Computed values

At the WC level, B2 CoGa in Pm-3m (+2% uniaxial strain along [001]) (remark: doubtful: the average over energy may be far from the value at the Fermi level itself, and can even change the other way) shows an average DOS within approximately ±0.2 eV of the Fermi level of 0.617 states/eV per atom and an average Fermi velocity of 2.854 10⁵ m/s. According to vdW-DF-cx, zirconium titanium carbide (Zr₂Ti₂C₃) in #166 has an average DOS within approximately ±0.2 eV of the Fermi level of 0.664 states/eV per atom. According to AM05, the Ti-Ni compound TiNi in #129 has an average DOS within approximately ±0.2 eV of the Fermi level of 1.218 states/eV per atom and an average Fermi velocity of 1.960 10⁵ m/s. According to r2SCAN, SrRuO3 in I4/mcm (+1% biaxial strain in the (110) plane) has an average DOS within approximately ±0.2 eV of the Fermi level of 0.263 states/eV per atom, a spin polarization near the Fermi level of -86.13 %, a maximum atom-resolved spin moment of 1.249 μ_B, an energy difference ΔE with respect to the unstrained lattice of 2.903 meV per atom and an average in-plane stress (tensile positive) of 3.777 GPa. Measurements on unstrained SrRuO3 (Pnma) find an ordered moment of 1.4 μB (for Ru, neutron powder diffraction). At the LDA (VWN) level, Pt3CuAl2 in P3m1 (+3.6% biaxial strain in the (0001) plane, other dimensions held) shows an average DOS within approximately ±0.2 eV of the Fermi level of 0.515 states/eV per atom. At the LAK level, tantalum vanadium nitride (TaVN) in #164 (constrained to the TaNbN lattice) shows an average DOS within approximately ±0.2 eV of the Fermi level of 0.728 states/eV per atom. At the r2SCAN+rVV10 level, the Ru-Cu-Al compound Ru₂CuAl in #99 shows an average DOS within approximately ±0.2 eV of the Fermi level of 0.568 states/eV per atom and an average Fermi velocity of 2.365 10⁵ m/s. At the r2SCAN level, the Au-Ag-Zn-Cd compound Au₄Ag₂ZnCd in #139 (+3% uniaxial strain parallel to [110]) shows an average DOS within approximately ±0.2 eV of the Fermi level of 0.279 states/eV per atom, an energy difference ΔE with respect to the unstrained lattice of 0.494 meV per atom and a uniaxial tensile stress (negative in compression) of 0.407 GPa.